DFT results

compound & symmetry & system & functional & remark & maximum atom-resolved spin moment [Bohr magnetons] & experiment \\
\hline
K2NaMnCl6 & I4/m & - & GGA-PBEsol & - & 3.548 & - \\
FrCoBr3 & P63/mmc & - & BEEF-vdW & - & 2.440 & - \\
EuMg2H6 & P4/mmm & - & r²SCAN & - & 6.779 & - \\
Al2O3 & Pbcn & Mo substituting for Al, 12.5% Mo & PBEsol+SOC & doubtful: differences from other cells or methods may come from unequal k-meshes, smearings or other settings & 2.408 & - \\
rhombohedral KNbO3 & - & Mn_Nb center, substituted fraction x = 1/7 & AM05 & - & 2.539 & - \\
YBiCl6 & C2 & Se_Cl center (site 2 of 3), substituted fraction x = 1/24 & r²SCAN+D3(BJ) & doubtful & 0.706 & - \\
Ba2LaRuO6 & P-1 & - & GGA-PBEsol & not the ground state & 1.666 & ordered moment 1.96 μB (powder, for Ru, neutron diffraction) \\
Ti2VSn2S10 & C2/m & sheet, N = 2 layers & HSEsol & - & 1.069 & - \\
inverse Heusler Fe2CoSi & - & - & HSE03 & - & 3.001 & - \\
Mg2MnPd3 & P-3m1 & (10-10)-oriented surface, slab thickness = 3.8 Å & HSE & not the ground state; doubtful: the result may have an error that comes from the set-up or the analysis & 4.476 & - \\
Sr2OTe & P4/nmm & Bi_Te center, substituted fraction x = 1/8 & HSE & doubtful: differences from other cells or methods may come from unequal k-meshes, smearings or other settings & 0.340 & - \\
GdTe2 & P4/nmm & (1 0 0)-oriented surface, slab thickness = 11.0 Å & r²SCAN & - & 6.790 & - \\
Ti2IrO5 & C2/m & (0 0 1)-oriented surface, slab thickness = 9.7 Å & vdW-DF2 & - & 0.725 & - \\
cotunnite-type MnF2 & - & (0 1 0)-oriented surface, slab thickness = 10.5 Å & r²SCAN & not the ground state & 4.431 & - \\
HoVO4 & I41/a & - & HSE & - & 3.959 & - \\
scheelite-type LuVO4 & I41/a & Ge_O center, substituted fraction x = 1/16 & r²SCAN & doubtful: differences from other cells or methods may come from unequal k-meshes, smearings or other settings & 1.457 & - \\